Formula & Space group & System & Method & Result & lab value \\
\hline
tetragonal Nb$_4$ZrFe$_5$ & #123 & under 6 GPa pressure & r2SCAN+rVV10 & calculated E$_{gap}$ 0.00 eV & - \\
cubic ZrPdAuIn & #216 & ε$_{biax}$ = +1% in the (111) plane & PBEsol & near-Fermi-level density of states (DOS, window half-width ≈ 0.2 eV) 0.443 states/eV per atom; Fermi-surface average of v$_F$ 5.721 10⁵ m/s; strain-induced change in total energy 2.650 meV per atom; average of the two in-plane principal stresses (tension taken as positive) 2.524 GPa & - \\
rhombohedral HgCdSTe & #160 & ε$_{biax}$ = +1% in the (0001) plane & PBEsol & strain-induced change in total energy 1.249 meV per atom; average of the two in-plane principal stresses (tension taken as positive) 0.760 GPa & - \\
triclinic CuAg$_3$C$_4$N$_4$S$_4$ & #1 & - & PBEsol & formation energy per atom 0.24 eV/atom & - \\
hexagonal La$_2$AuAgSi$_2$ & #187 & - & SevenNet-0 (machine-learned potential) & Hill-averaged shear modulus G$_H$ 23.14 GPa; Hill Young's modulus E$_H$ 63.04 GPa; C$_{11}$ 115.0 GPa; C$_{12}$ 70.26 GPa; C$_{13}$ 57.40 GPa; C$_{33}$ 93.84 GPa & - \\
tetragonal NiAg$_7$ & #139 & - & LAK & near-Fermi-level density of states (DOS, window half-width ≈ 0.2 eV) 0.336 states/eV per atom & - \\
zinc-blende MgSe & - & - & HSEsol & calculated direct gap E$_g$,dir 3.524 eV & band gap 4.0 eV (zincblende) \\
Y2TaN3O & Immm & at 5 GPa & HSE06 & cell volume per atom 13.2 A^3/atom & - \\
NiCo2TiO6 & R3 & - & PET-OMat-S (machine-learned potential) & cell volume per atom 9.4 A^3/atom & - \\
β-Mn2V2O7 & C2/m & -1.6% biaxial strain in the (001) plane & r2SCAN+rVV10 & maximum site-projected spin moment 4.083 μB & unstrained Mn2V2O7 (alpha, triclinic, P-1): ordered moment 5.19 μB (single crystal, for Mn, 4 K, single-crystal neutron diffraction refinement) \\
monoclinic TaAu$_3$Ni & #15 & - & r2SCAN & ρ$_{calc}$ 17.18 g/cm^3; mean distance to the closest neighbouring atom 2.690 Å; length of lattice vector a 4.885 Å; lattice parameter b 13.93 Å; cell parameter along the c axis 4.881 Å; lattice parameter β (conventional cell) 104.9 degrees & - \\
cubic KNbO$_3$ & - & +3% [001] uniaxial strain & AK13 & strong-absorption edge at α = 10 × 10⁴ cm⁻¹ 2.658 eV; reflectance at 589 nm 20.90 %; index of refraction n for 589 nm light 2.684; extinction coefficient κ (λ = 589 nm) 0.000; index of refraction n for 193 nm light 1.606; extinction coefficient κ (λ = 193 nm) 0.760 & unstrained KNbO3 (Amm2): refractive index 2.3 \\
tetragonal Mn$_2$Fe$_3$Co$_5$ & #123 & under 3 GPa pressure & PBEsol & dilatation ΔV/V -1.369 % & - \\
cubic NbO & #221 & +0.75% [111] uniaxial strain & PBEsol & cell volume per atom 12.3 A^3/atom & unstrained NbO (Pm-3m): volume 12.44 Å³/atom (diffraction) \\
cubic CsMnCl$_3$ & - & ε$_{biax}$ = -1.5% in the (001) plane & PBEsol & cell volume per atom 24.6 A^3/atom & unstrained CsMnCl3 (R3m): volume 28.11 Å³/atom (diffraction) \\
monoclinic Ni$_2$Ag$_2$Cu$_3$Al$_3$ & #8 & under 12 GPa pressure & r2SCAN & largest Cu–ligand distance in the first coordination shell 2.860 Å; dilatation ΔV/V -7.453 % & - \\